Computed values

r2SCAN predicts that HfZrSi$_2$O$_8$ in Amm2 has a calculated density of 5.642 g/cm^3, an average nearest-neighbor distance ⟨d$_{NN}$⟩ of 1.854 Å, a unit cell dimension a of 3.606 Å, a cell parameter along the b axis of 6.001 Å, a c of 12.35 Å and a ⟨d⟩ from the Si site to its 4 NNs of 1.801 Å. PBE predicts that CsCl-type NiGa (remark: without LO-TO splitting) has a highest optical phonon frequency at Γ of 198 cm-1. LDA gives In$_2$Ga$_6$Te$_3$Se$_5$ in P3m1 (under 0.5 GPa) (remark: doubtful: the gap is so narrow that the bands may be inverted) an electron effective mass of 0.07 mₑ. PBEsol predicts that Sn4ZnSe5 in I4/mmm (at 1.5 GPa) (remark: doubtful) has a DOS near E$_F$ (about ±0.2 eV) of 0.102 states/eV per atom. PBEsol gives a sheet of Ge2S3Se (remark: doubtful: the gap is so narrow that the bands may be inverted) an orientationally averaged effective hole mass (harmonic average) of 0.339 mₑ. PET-OMat-S+D3(BJ) (machine-learned potential) gives MoSSe in P-3m1 a VRH shear modulus G of 33.54 GPa, a VRH Young's modulus of 83.76 GPa, an elastic stiffness coefficient c$_{11}$ of 189.3 GPa, an elastic stiffness coefficient c$_{12}$ of 49.50 GPa, an elastic stiffness coefficient c$_{13}$ of 14.28 GPa and an elastic stiffness coefficient c$_{33}$ of 58.14 GPa. PBE gives Co$_2$Si in Fm$\bar{3}$m (AFM, alternating (111) planes) a largest single-site spin moment (m$_{max}$) of 0.000 μB and a total energy with respect to the ferromagnetically initialised solution of 2.11 meV per Co atom. PET-OMat-S (machine-learned potential) gives fluorite-type LuH2 in Fm-3m (-1% biaxial strain in the (001) plane) a total energy per atom referenced to zero strain of 0.871 meV/atom and a half-trace of the in-plane stress tensor (compression negative) of -1.377 GPa. r2SCAN predicts that TiSi$_2$O$_6$ in C222 (remark: doubtful: it includes the strain energy of another functional's geometry) has a heat of formation of -3.1 eV/atom. LDA predicts that Pb$_2$TiVS$_6$ in Pmm2 (-0.8% (001) biaxial strain) has a DOS(E$_F$) of 0.342 states/eV per atom, a spin polarization near the Fermi level of 75.19 %, a largest single-site spin moment (m$_{max}$) of 0.684 μB, a total energy per atom referenced to zero strain of 0.348 meV/atom and a half-trace of the in-plane stress tensor (compression negative) of -0.265 GPa. PBE gives SnSi3O8 in Pmm2 (+2% uniaxial strain along [001], other dimensions held) a calculated minimum vertical band gap of 2.739 eV. AM05 gives BaMn$_2$As$_2$ in I4/mmm (spin-polarized, FM) a magnetic moment per atom of 0.8 Bohr magnetons per atom. PW91 gives NbCo2Cu in P3m1 (remark: doubtful: it includes the strain energy of another functional's geometry) a heat of formation of 0.2 eV/atom. PBE predicts that Mg2Au3Zn in R-3m has an atomic volume of 19 Å³/atom. PBEsol gives FePtNi$_2$ in P2/m (+0.75% (010) biaxial strain) a magnetic moment per atom of 1.2 Bohr magnetons per atom. PBE predicts that Gd$_3$CeO$_4$ in Amm2 (under 5 GPa) has a DOS(E$_F$) of 0.825 states/eV per atom, a spin polarization near the Fermi level of -18.70 % and a largest single-site spin moment (m$_{max}$) of 6.821 μB. PBEsol gives HfSn$_2$GeO$_8$ in Imm2 an electron effective mass of 0.24 mₑ. PBE gives Rb$_2$NiTe$_2$ in Immm (ε_[010] = +1%, uniaxial) a total energy per atom referenced to zero strain of 0.295 meV/atom and a tension-positive uniaxial stress of 0.270 GPa. r2SCAN predicts that ScInO$_3$ in R3c (+1% (10$\bar{1}$0) biaxial strain) has a total energy per atom referenced to zero strain of 2.055 meV/atom and a half-trace of the in-plane stress tensor (compression negative) of 2.679 GPa. r2SCAN predicts that CrVO4-type FePO$_4$ (spin-polarized, FM) has a magnetic moment per atom of 0.8 Bohr magnetons per atom. LDA gives W$_2$V$_2$Se$_3$Te$_5$ in P3m1 (spin-polarized, FM) a DOS near E$_F$ (about ±0.4 eV) of 0.444 states/eV per atom, a spin polarization near the Fermi level of -17.08 % and a largest single-site spin moment (m$_{max}$) of 0.651 μB. PBEsol predicts that In$_2$O$_3$ in P$\bar{3}$m1 has a calculated E$_g$ of 0.5 eV. As measured, In2O3 (Ia-3) has a band gap of 2.6 eV (298 K, indirect). PET-OMat-S (machine-learned potential) gives BiRuV$_2$O$_6$ in R3 (remark: not the ground state; without LO-TO splitting) a highest optical phonon frequency at Γ of 606 cm-1. PET-OMat-S (machine-learned potential) predicts that FeSb in Cmcm (+1% biaxial (001) strain at constant perpendicular cell length) has a total energy per atom referenced to zero strain of 1.682 meV/atom and a half-trace of the in-plane stress tensor (compression negative) of 1.501 GPa. PBEsol predicts that RbAu$_5$ in P6/mmm has a DOS near E$_F$ (about ±0.2 eV) of 0.201 states/eV per atom. MACE-MPA-0 (machine-learned potential) predicts that Pt2Co2SiGe3 in Pm (remark: without LO-TO splitting) has a highest optical phonon frequency at Γ of 393 cm-1. HSE06 gives a sheet of VPO3 (remark: doubtful) a calculated minimum vertical band gap of 0.642 eV. PBEsol gives 21R-SiC in R3m (ε_[0001] = +3%, uniaxial) a mean ε$_{trans}$ of -0.244 %. rSCAN predicts that Sn$_2$Se$_3$Te in P3m1 (cell parameters taken from Mo$_2$Se$_3$Te) has a DOS near E$_F$ (about ±0.2 eV) of 0.509 states/eV per atom. PET-OMat-S (machine-learned potential) gives In$_4$Ga$_3$Sb$_7$ in R3m an elastic stiffness coefficient c$_{44}$ of 17.56 GPa, a ν$_H$ of 0.277, an empirically estimated Vickers hardness of 2.985 GPa, a longitudinal acoustic velocity (polycrystalline average) of 3.462 km/s, a transverse sound velocity v$_t$ of the polycrystalline aggregate of 1.924 km/s and an elastic-constant Debye temperature T$_D$ of 197.3 K. PET-OMAD-S (machine-learned potential) predicts that SbTe in P6$_3$/mmc (initially wurtzite) has a heat of formation of 0.2 eV/atom. LAK predicts that h-ScN in P63/mmc has an atomic volume of 14 Å³/atom. In experiments on ScN (Fm-3m), the volume is 11.39 Å³/atom (diffraction).